DFT results

## WCoGe (P-62m), spins alternating (0001) planes
PBEsol results
calculated band gap: 0.00 eV

## CuGaBSe4 (I-4, no. 82)
MACE-MPA-0 (machine-learned potential) results
bulk modulus: 42 GPa

## YAl3O6 (C2/m, no. 12)
PBEsol results
calculated smallest direct gap: 4.312 eV

## ordered MgS0.5Se0.5 (P-4m2, no. 115), -0.5% [110] uniaxial strain
PBEsol results
volume: 24.3 Å³/atom

## LaCuSTe (P21/c, no. 14)
r2SCAN results
volume: 23.7 Å³/atom
expt.: volume 23.46 Å³/atom (153 K, diffraction)

## MgFeO2 (C2/m, no. 12)
MACE-MPA-0 (machine-learned potential) results
remark: not the ground state
volume: 10.4 Å³/atom

## MoSeTe, free-standing 2D crystal
HSE06 results
remark: doubtful
electron affinity: 3.39 eV

## SrBaRu2O6 (P4/mmm, no. 123)
PBEsol results
remark: doubtful
density of states within about 0.2 eV of the Fermi level: 0.520 states/eV per atom
largest spin moment on one atom: 1.148 μB

## Rb2Mn2O3F2 (C2/m, no. 12)
PBE+U results
lattice constant a: 12.12 Å
lattice constant b: 8.765 Å
lattice constant c: 6.754 Å
β of the conventional cell: 91.40 °

## 10H-ZnS (P63mc), +2.4% uniaxial strain along [0001], other dimensions held
Stillinger-Weber (force field) results
energy relative to the unstrained cell: 3.566 meV/atom
uniaxial stress, positive in tension: 2.372 GPa

## LiAg2Ge (Fm-3m)
PBE results
density of states within about 0.2 eV of the Fermi level: 0.254 states/eV per atom
mean Fermi velocity: 9.788 10⁵ m/s

## Ba3SeTe2 (P-6m2, no. 187)
MACE-MPA-0 (machine-learned potential) results
bulk modulus: 30 GPa

## Ta2Nb3N5 (Cm), +2% biaxial strain in the (001) plane, other dimensions held
PBE results
mean distance to the nearest neighbour: 2.241 Å
shortest distance from Nb to its first shell of neighbours: 2.237 Å
longest distance from Nb to its first shell of neighbours: 2.291 Å

## SnGeS3Se (P1, no. 1)
HSE06@PBE results
calculated smallest direct gap: 2.882 eV

## Ba2OI2 (Cmmm, no. 65), uniaxially strained by +2% along [010], zero transverse strain
PBE results
energy relative to the unstrained cell: 1.207 meV/atom
uniaxial stress, positive in tension: 0.610 GPa

## InAlO3 (R3c, no. 161), (0001) plane strained biaxially by +0.75%
SevenNet-0 (machine-learned potential) results
remark: without LO-TO splitting
highest zone-center phonon frequency: 641 cm-1